alpha-PdTi, (100) biaxial strain, ε = -1.2%; LDA; electronic DOS in a window of about ±0.2 eV centered on the Fermi energy 1.133 states/eV per atom; average electron speed at the Fermi level 3.178 10⁵ m/s; E(ε) − E(0) 3.605 meV per atom; ⟨σ_∥⟩ (tension positive) -3.296 GPa
SrMgAg2Si2 (P-3m1); LDA; electronic DOS in a window of about ±0.2 eV centered on the Fermi energy 0.381 states/eV per atom
CaSSeY (R3m, #160); r²SCAN; electronic DOS in a window of about ±0.2 eV centered on the Fermi energy 0.349 states/eV per atom; average electron speed at the Fermi level 6.269 10⁵ m/s
CuPt3 (Pmmm, #47); LDA; electronic DOS in a window of about ±0.2 eV centered on the Fermi energy 1.311 states/eV per atom; average electron speed at the Fermi level 2.795 10⁵ m/s
Co3GaMg2 (R-3m, #166); HSE06; electronic DOS in a window of about ±0.2 eV centered on the Fermi energy 0.194 states/eV per atom; spin polarization near the Fermi level 31.25 %; largest on-site spin moment 2.024 μ_B
AgNiP (F-43m, #216); WC; electronic DOS in a window of about ±0.2 eV centered on the Fermi energy 0.649 states/eV per atom; average electron speed at the Fermi level 5.956 10⁵ m/s
CdSn (Pm-3m, #221); r²SCAN; electronic DOS in a window of about ±0.2 eV centered on the Fermi energy 0.466 states/eV per atom; orientationally averaged unscreened plasma frequency 9.963 eV; orientation-averaged ρλ product 7.213 10⁻¹⁶ Ω m²
Ag2BaLaSn2 (P-3m1, #164); WC; electronic DOS in a window of about ±0.2 eV centered on the Fermi energy 0.408 states/eV per atom
Zn3SnO (Pm-3m); WC; electronic DOS in a window of about ±0.2 eV centered on the Fermi energy 0.397 states/eV per atom
ZrRuNiSi2 (I-4m2); HSE06; electronic DOS in a window of about ±0.2 eV centered on the Fermi energy 0.340 states/eV per atom
AsTaY (I4/mmm, #139), +2.25% (001) biaxial strain, out-of-plane dimension fixed; HSE06 (remark: doubtful: the k-mesh, or the interpolation on it, may be too coarse); electronic DOS in a window of about ±0.2 eV centered on the Fermi energy 0.531 states/eV per atom
AlNi2 (Cmc21, #36), 5 GPa; r²SCAN+rVV10; electronic DOS in a window of about ±0.2 eV centered on the Fermi energy 0.695 states/eV per atom
Pd (Fm-3m), +3.6% uniaxial strain along [110], other dimensions held; LDA; electronic DOS in a window of about ±0.2 eV centered on the Fermi energy 2.187 states/eV per atom; average electron speed at the Fermi level 2.938 10⁵ m/s; orientationally averaged unscreened plasma frequency 7.459 eV; orientation-averaged ρλ product 4.131 10⁻¹⁶ Ω m²; E(ε) − E(0) 16.75 meV per atom; uniaxial stress (tension positive) 9.805 GPa; vs expt.: unstrained Pd (Fm-3m): plasma energy = 5.46 eV (Drude fit by eye to infrared optical constants)
NiPdPt2 (P4/mmm, #123); HSE06; electronic DOS in a window of about ±0.2 eV centered on the Fermi energy 0.565 states/eV per atom; spin polarization near the Fermi level -45.93 %; largest on-site spin moment 1.354 μ_B
CeFeGe3 (I4mm, #107), +2% uniaxial strain parallel to [001]; WC (remark: doubtful: the average over energy may be far from the value at the Fermi level itself, and can even change the other way); electronic DOS in a window of about ±0.2 eV centered on the Fermi energy 1.149 states/eV per atom
Au2CdS3SnTe (Cm, #8); PBEsol+D3(BJ); electronic DOS in a window of about ±0.2 eV centered on the Fermi energy 0.084 states/eV per atom
C3Ge5 (Cm, #8), +2% (001) biaxial strain, out-of-plane dimension fixed; LDA; electronic DOS in a window of about ±0.2 eV centered on the Fermi energy 0.107 states/eV per atom; E(ε) − E(0) 9.855 meV per atom; ⟨σ_∥⟩ (tension positive) 5.500 GPa
LiO8 (C2), -0.8% biaxial strain in the (001) plane; MS2; electronic DOS in a window of about ±0.2 eV centered on the Fermi energy 0.276 states/eV per atom
tricobalt nitride (Co3N) (P6322, #182); PBEsol; electronic DOS in a window of about ±0.2 eV centered on the Fermi energy 1.191 states/eV per atom; spin polarization near the Fermi level -44.39 %; largest on-site spin moment 0.858 μ_B
RhAg4 (I4/m), +1.2% uniaxial strain along [001]; BLYP; electronic DOS in a window of about ±0.2 eV centered on the Fermi energy 0.512 states/eV per atom; E(ε) − E(0) 0.373 meV per atom; uniaxial stress (tension positive) 0.551 GPa
NiTi3 (P4/mmm, #123); rev-vdW-DF2; electronic DOS in a window of about ±0.2 eV centered on the Fermi energy 1.092 states/eV per atom; average electron speed at the Fermi level 2.361 10⁵ m/s
CoMn3Ni4 (P4/mmm, #123), +2.4% strain along the [110] axis, no transverse cell relaxation; PBEsol (remark: not the ground state); electronic DOS in a window of about ±0.2 eV centered on the Fermi energy 1.332 states/eV per atom; spin polarization near the Fermi level 14.79 %; largest on-site spin moment 1.803 μ_B; E(ε) − E(0) 5.722 meV per atom; uniaxial stress (tension positive) 6.832 GPa
BaGaNiZn (R3m, #160); GAM; electronic DOS in a window of about ±0.2 eV centered on the Fermi energy 0.660 states/eV per atom; average electron speed at the Fermi level 4.447 10⁵ m/s
Al2Ga2P2NSb (Pmm2); r²SCAN; electronic DOS in a window of about ±0.2 eV centered on the Fermi energy 0.073 states/eV per atom